In3Ga5Se8 [Cm]
functional: PET-OMAD-S+D3(BJ) (machine-learned potential)
remark: without LO-TO splitting
highest zone-center phonon: 290 cm⁻¹

Cd2HgSeTe2 [P3m1]
functional: DFT (PBEsol)
remark: without LO-TO splitting
highest zone-center phonon: 165 cm⁻¹

HgZnSeTe [P3m1]
functional: DFT (PBEsol)
remark: without LO-TO splitting
highest zone-center phonon: 207 cm⁻¹

barium copper cobalt arsenide (BaCuCoAs₂) [I-4m2]
functional: PET-OMat-S (machine-learned potential)
remark: without LO-TO splitting
highest zone-center phonon: 227 cm⁻¹

HfZrTiN3 [Imm2]
functional: PET-MAD-S 1.6 (machine-learned potential)
remark: without LO-TO splitting
highest zone-center phonon: 549 cm⁻¹

Ta₂NbGe₃Si₃ [C2]
functional: PET-OMat-S (machine-learned potential)
remark: without LO-TO splitting
highest zone-center phonon: 360 cm⁻¹

manganese iron selenide (MnFeSe₂) [P-3m1]
functional: PET-OMat-S (machine-learned potential)
remark: without LO-TO splitting
highest zone-center phonon: 223 cm⁻¹

Ni₅Ag₂ intermetallic [C2/m]
functional: PET-OMat-S (machine-learned potential)
remark: without LO-TO splitting
highest zone-center phonon: 259 cm⁻¹

Li₂TaSbO₆ [R-3]
functional: MACE-MPA-0 (machine-learned potential)
remark: without LO-TO splitting
highest zone-center phonon: 812 cm⁻¹

HfSnS₂Se₂ [Pm]
functional: PET-OMat-S+D3(BJ) (machine-learned potential)
remark: without LO-TO splitting
highest zone-center phonon: 312 cm⁻¹

Nb₂VSn intermetallic [Ama2]
functional: PET-OMat-S (machine-learned potential)
remark: without LO-TO splitting
highest zone-center phonon: 225 cm⁻¹

Be2YN2Br [P-6m2]
functional: DFT (PBE)
remark: without LO-TO splitting
highest zone-center phonon: 597 cm⁻¹

Au2AlSn [P-6m2]
functional: DFT (PBEsol)
remark: without LO-TO splitting
highest zone-center phonon: 209 cm⁻¹

PtCuAl₃ intermetallic [P3m1]
functional: PET-MAD-S 1.6 (machine-learned potential)
remark: without LO-TO splitting
highest zone-center phonon: 377 cm⁻¹

ordered Hg₀.₄Zn₀.₆S [R3m]
functional: PET-OMat-S (machine-learned potential)
remark: without LO-TO splitting
highest zone-center phonon: 319 cm⁻¹

BiSbSe2Te [C2/m]
functional: PET-OMAD-S+D3(BJ) (machine-learned potential)
remark: without LO-TO splitting
highest zone-center phonon: 178 cm⁻¹
measured: BiSbSe2Te (alloy, R-3m): highest zone-centre phonon = 186.6 cm⁻¹ (5 K, Raman)

HfMoN2 [P-6m2]
functional: DFT (PBEsol)
remark: without LO-TO splitting
highest zone-center phonon: 552 cm⁻¹

BaAl2P2 [P63/mmc]
functional: DFT (PBE)
remark: without LO-TO splitting
highest zone-center phonon: 409 cm⁻¹

HfWN2 [P-6m2]
functional: DFT (PBE)
remark: without LO-TO splitting
highest zone-center phonon: 566 cm⁻¹

RuPdZnPb intermetallic [P4mm]
functional: DFT (PBEsol)
remark: without LO-TO splitting
highest zone-center phonon: 186 cm⁻¹

PtPdSi [I-4m2]
functional: DFT (PBEsol)
remark: without LO-TO splitting
highest zone-center phonon: 335 cm⁻¹

RuNiGeSi [P2₁]
functional: DFT (PBE)
remark: without LO-TO splitting
highest zone-center phonon: 364 cm⁻¹

ordered Ga₀.₄Al₀.₆As [Cm]
functional: PET-OMat-S (machine-learned potential)
remark: without LO-TO splitting
highest zone-center phonon: 371 cm⁻¹

PbGeCSi [P3m1]
functional: DFT (PBEsol)
remark: without LO-TO splitting
highest zone-center phonon: 690 cm⁻¹